Ge3Si3C2 (11-20) surface in #156, 6.7 Å film; PET-OMat-S (machine-learned potential); surface energy γ 0.5 J/m2
FeTi in #221; DFT (r2SCAN); DOS within ~0.4 eV of E_F 0.251 states/eV per atom
Fe2O3 in #167; DFT-PBEsol; formation energy from the elements -1.3 eV/atom [measured: Fe2O3 (haematite, R-3c): formation enthalpy -824.2 kJ/mol (298.15 K)]
orthorhombic GeS in Pnma, sheet, 2 layers; rVV10 (remark: doubtful); effective mass of electrons 1.42 m_0
IrCuAl4 in #97; DFT-PBE; DOS within ~0.4 eV of E_F 0.420 states/eV per atom
HfTa2Ge6 (001) surface in #21, 20.5 Å film; DFT-PBEsol; vacuum work function 4.3 eV
Cu2InAlO4 (10-10) surface in #164, 5.3 Å film; DFT-PBEsol; computed electronic band gap 0.7 eV
IrCo3Si4 in #146, Pt at the Ir position, 1 in 4; DFT-PBE (remark: doubtful: it includes the strain energy of another functional's geometry); substitution energy E_sub 0.5 eV
VMoN2 in P-3m1, W substituting for Mo (site 2 of 2), 1 in 8; DFT-PBE; DOS within ~0.4 eV of E_F 0.475 states/eV per atom
In2O3 in #12; MACE-MPA-0 (machine-learned potential); formation energy from the elements -1.7 eV/atom [measured: In2O3 (Ia-3): formation enthalpy -930.9 kJ/mol, or -1.93 eV/atom (298 K)]
HfWO5 in #6; DFT (r2SCAN); computed electronic band gap 1.9 eV
HfZrN2 (10-10) surface in #166, 4.6 Å film; DFT-PBE; DOS within ~0.2 eV of E_F 0.376 states/eV per atom
zinc-blende GaP in #216, Ge at the P position, 12.5% Ge; DFT-PBE; a 5.540 angstrom; average nearest-neighbor distance at the 4-coordinate dopant site 2.428 angstrom; ΔV/V (per-atom volumes) 1.862 %
Co2Ni2Si7Ge in #42, In at the Si position (site 1 of 5), 1 in 14; PET-OMAD-S (machine-learned potential); substitution energy E_sub 1.5 eV
TiMoS3Se in #156, Cl at the S position (site 3 of 3), 1 in 12; PET-OMAD-S (machine-learned potential) (remark: doubtful: it includes the strain energy of another functional's geometry); substitution energy E_sub -0.9 eV
Mo2As3P in Cm; revPBE (remark: doubtful: it includes the strain energy of another functional's geometry); enthalpy of mixing ΔH_mix from the C2/m end members MoP2 and MoAs2 1.842 meV per atom
MgZn3O4 in #160, neutral vacancy on the Zn sublattice (site 3 of 3), 32-atom cell, from the pure elements; optB88-vdW (remark: doubtful: it includes the strain energy of another functional's geometry); E_f 6.0 eV
AgAl3, (010)-cut slab, about 12 Å thick ({110} on the underlying cubic axes); r2SCAN+rVV10; vacuum work function 4.3 eV
Ga3AlO6 in #146; r2SCANh; computed electronic band gap 4.6 eV [measured: Al0.5Ga1.5O3 (alloy, monoclinic beta, C2/m): band gap 5.15 eV (film, XPS energy loss onset)]
Mg3ZnO4 in #8; DFT (r2SCAN); a 10.37 angstrom; cell parameter along the b axis 3.477 angstrom; c-axis lattice parameter 10.37 angstrom; lattice parameter β (conventional cell) 109.1 deg
ZrTa4C5 in #71; MACE-MPA-0 (machine-learned potential); formation energy from the elements -0.7 eV/atom
B2 NiAl in Pm-3m, (110) surface, 14.3 Å film; PET-OMat-S (machine-learned potential); surface energy γ 1.6 J/m2
Pb3S2Se in #164, Cl at the S position, 1 in 8; DFT-PBEsol (remark: doubtful); substitution energy E_sub -0.2 eV
InGaZnO4 in #160, Cd at the Ga position, 1 in 4; DFT (LDA) (remark: doubtful: it includes the strain energy of another functional's geometry); substitution energy E_sub 4.0 eV
vacancy-ordered double perovskite Cs2SnBr6 in Fm-3m, (111) surface, 18.7 Å film; DFT-PBEsol; ionisation energy 6.2 eV
K5NaSb2O8 in #3, N at the O position (site 2 of 4), 12.5% N; DFT-PBEsol; net magnetic moment of the simulation cell (spin only) 1 μ_B
CdPbSSe (11-20) surface in #160, 8.1 Å film; HSE06@PBE; ionisation energy 5.3 eV
InAlPAs (11-20) surface in #156, 4.1 Å film; HSE06@PBE; electron affinity (EA) 3.4 eV
MgO in Fm-3m, (110) surface, 8.9 Å film; DFT-PBE; computed electronic band gap 2.1 eV [measured: bulk MgO (Fm-3m): band gap 7.6 eV]
WTi3C4 in #166; r2SCAN+D3(BJ)-ATM; DOS within ~0.4 eV of E_F 0.255 states/eV per atom
PbSnS2 in P-1, neutral S vacancy (next to 4 Pb and 2 Sn), 32-atom cell, from the pure elements; PET-OMat-S (machine-learned potential); E_f 1.9 eV
ScLiSn in F-43m, Zn substituting for Li, 1 in 8; DFT-PBE; DOS within ~0.4 eV of E_F 0.269 states/eV per atom